When tetragonal Ru2CuAl2Ga (I4/mmm) is calculated with DFT-PBEsol, the volume is 13 Å³/atom.
We ran DFT-r2SCAN on tetragonal vanadium(IV) selenide (VSe2) (P4_2/mnm) (remark: doubtful: it relaxed to a cell whose proportions differ from the given one's by over 8%) and found that its density of states within about 0.2 eV of the Fermi level is 0.589 states/eV per atom, its spin polarisation near the Fermi level is 83.07 %, its elastic constant C11 is 85.37 GPa, its elastic constant C12 is 95.07 GPa, its elastic constant C13 is 51.74 GPa and its elastic constant C33 is 120.5 GPa.
We ran vdW-DF2 on monoclinic Zr6CN5 (C2/m) (ε_[010] = -1%, uniaxial) and found that its calculated band gap is 0.0 eV.
When W2CoIrSi2 (R-3m) (on the lattice of W2CoNiSi2) is calculated with r²SCAN+rVV10, the density of states within about 0.2 eV of the Fermi level is 0.507 states/eV per atom.
When tetragonal BaAl4 (I4/mmm) ((001) plane strained biaxially by +0.75%) is calculated with DFT-r2SCAN, the strain normal to the (001) plane is -0.427 %.
We ran DFT-PBEsol on VCo2Ga (Fm-3m) and found that its net magnetic moment is 0.5 μB/atom. As measured, it has a saturation moment per atom of 0.487 μB (L2_1).
We ran DFT-r2SCAN on tetragonal Ni12AlBi3 (P4/mmm) and found that its elastic constant C33 is 223.3 GPa, its elastic constant C44 is 73.36 GPa, its Poisson's ratio (Hill average) is 0.332, its longitudinal speed of sound in a polycrystal is 4.802 km/s, its transverse speed of sound in a polycrystal is 2.411 km/s and its elastic Debye temperature is 343.1 K.
We ran DFT-r2SCAN on rhombohedral Cs3Rb2CuBiSb (R3m) and found that its mean electron effective mass is 0.20 m_e.
We ran GW (G0W0 from PBE) on rutile tin(IV) oxide and found that its calculated smallest direct gap is 2.439 eV. When SnO2 (P42/mnm) is measured, the band gap is 3.6 eV (rutile, single crystal).
When hexagonal titanium monosulphide (TiS) (P-6m2) is calculated with PET-OMat-S (machine-learned potential), the bulk modulus is 138 GPa.
We ran DFT-HSE06 on orthorhombic vanadium monotelluride (VTe) (Cmcm) (+2.4% strain along [100], no Poisson relaxation) and found that its largest spin moment on one atom is 2.441 μB.
We ran DFT (LDA) on orthorhombic CoPt2Cu3 (Pmmm) and found that its bulk modulus is 234 GPa.
When orthorhombic Ag3CuRu2 (Amm2) ((001) plane strained biaxially by +1.5%) is calculated with DFT-PBEsol, the volume is 15 Å³/atom.
When Pd3Cu2 (R-3m) is calculated with DFT-r2SCAN, the density is 10.83 g/cm³, the mean distance to the nearest neighbour is 2.613 Å, the lattice constant a is 2.714 Å, the lattice constant c is 32.20 Å and the mean distance from the Pd site to its 12 nearest neighbours is 2.700 Å.
When tetragonal YLuCr2O8 (I-4m2) (ferromagnetically ordered) is calculated with OFR2, the net magnetic moment is 0.2 μB/atom.
When trigonal Mo2CrTiN4 (P-3m1) is calculated with DFT-PBEsol, the elastic constant C33 is 777.4 GPa, the elastic constant C44 is 234.4 GPa, the Poisson's ratio (Hill average) is 0.233, the longitudinal speed of sound in a polycrystal is 9.188 km/s, the transverse speed of sound in a polycrystal is 5.420 km/s and the elastic Debye temperature is 850.9 K.
We ran DD-PBE0 on cubic thallium cadmium trifluoride (TlCdF3) (Pm-3m) and found that its calculated smallest direct gap is 6.816 eV and its median energy of the optical transitions is 10.69 eV.
We ran DFT-HSE06 on tetragonal CaMgPb2P4 (I-4) and found that its mean electron effective mass is 0.16 m_e.
We ran HSE06+D3 on monoclinic C10H2Br2O2S2 (C2/c) and found that its calculated band gap is 1.8 eV.
When monoclinic C2H4N2Te2 (P2_1/c) (fixed C2H4N2Se2 cell) is calculated with HSE06+D3, the calculated band gap is 1.4 eV.
We ran r²SCAN-L on triclinic elemental nitrogen (N) (P-1) (at 1 gigapascals) and found that its mean electron effective mass is 1.21 m_e.
When rhombohedral Sn2SiC (R3m) is calculated with DFT-PBEsol (remark: doubtful), the density of states within about 0.2 eV of the Fermi level is 0.342 states/eV per atom.
We ran PET-OMat-S (machine-learned potential) on rhombohedral MgTi3Ru4 (R-3m) and found that its volume is 15 Å³/atom.
When monoclinic XeC2O4F2 (C2/m) is calculated with HSE06+D3(BJ), the calculated smallest direct gap is 4.919 eV.
We ran DFT-HSE06 on tetragonal K2Ba2SbBi (P4mm) and found that its volume is 51 Å³/atom.
We ran RS-DDH on tetragonal YHf2NbO8 (I-4m2) and found that its calculated smallest direct gap is 4.621 eV.
We ran DFT-PBEsol on Ni7Si (Fm-3m) (-2.4% uniaxial strain along [111]) and found that its calculated band gap is 0.0 eV.
When rhombohedral Al6BAs7 (R3m) is calculated with PET-OMat-S (machine-learned potential), the volume is 22 Å³/atom.
When orthorhombic Ir3CuZn4 (Fmmm) is calculated with DFT-r2SCAN, the volume is 13 Å³/atom.
When rhombohedral Ni2AuSn4 (R-3m) (at 2.5 gigapascals) is calculated with WC, the density of states within about 0.2 eV of the Fermi level is 0.370 states/eV per atom.
When trigonal GaAl5N5Sb (P3m1) ((0001) plane strained biaxially by +2.25%) is calculated with r²SCAN+rVV10, the lattice constant a is 3.170 Å, the lattice constant c is 18.65 Å, the density is 4.055 g/cm³, the mean distance to the nearest neighbour is 1.990 Å, the shortest distance from Sb to its first shell of neighbours is 2.769 Å and the longest distance from Sb to its first shell of neighbours is 3.170 Å.
When CrSiTe3 (R-3) is calculated with rev-vdW-DF2, the net magnetic moment is 0.6 μB/atom. When CrSiTe3 (R-3) is measured, the saturation moment per atom is 0.56 μB (single crystal, 2 K, vibrating sample magnetometry).